BLYP predicts that L12 AuCu3 ((001) in-plane biaxial strain of +1.6%) (remark: doubtful) has a mean magnitude of the group velocity on the Fermi surface of 8.895 10⁵ m/s. DFT (PBE) predicts that Pb3C5 (P3m1) has an electronic density of states near the Fermi level (within about 0.2 eV) of 0.298 states/eV per atom. PBEsol+D3(BJ) predicts that SrPbAsBr (Pmm2) has a formation energy from the elements of -0.76 eV per atom. r2SCAN+rVV10 gives GeSb2S4 (I-4m2) a formation energy from the elements of -0.23 eV per atom. hybrid DFT (HSE06) predicts that anatase TiO2 (I41/amd) has a calculated direct band gap of 4.019 eV. When it is measured, the smallest direct gap is 3.98 eV (anatase, experiment quoted from earlier work). DFT (PBE) gives a sheet of BiSbTe3 (+3% biaxial strain in its plane) an elastic strain energy of 11.73 meV/atom and an average in-plane stress (tensile positive) of 1.881 N/m. LAK predicts that K2TaNbO6 (Fm-3m) has a calculated energy band gap of 2.35 eV. Measurements on KTa0.5Nb0.5O3 (alloy) find a band gap of 3.6 eV. DFT (PBEsol) gives PdAgCuBi (P3m1) (at the lattice parameters of PdAgCuIn) a mean NN distance of 2.660 angstrom and an avg. NN distance at the Bi site (12 neighbors) of 2.892 angstrom. GW (G0W0 from PBE) predicts that ordered Sc0.5In0.5N (P4/mmm) (shear strain of +3.38% between the [100] and [001] directions) has a calculated energy band gap of 1.08 eV. DFT (LDA) gives Ga6Se7 (P21/m) (at a pressure of 8 GPa) a V/N of 18.5 Å³/atom. GW (G0W0 from PBE) gives wurtzite SiC ((0001) in-plane biaxial strain of +1.5%) a calculated direct band gap of 4.744 eV. When unstrained SiC (3C, F-43m) is measured, the smallest direct gap is 6.0 eV (298 K). DFT (PBE) predicts that Mg2CdPI2Cl (P4/mmm) (under uniaxial strain of +2% in the [001] direction) has a calculated energy band gap of 0.00 eV.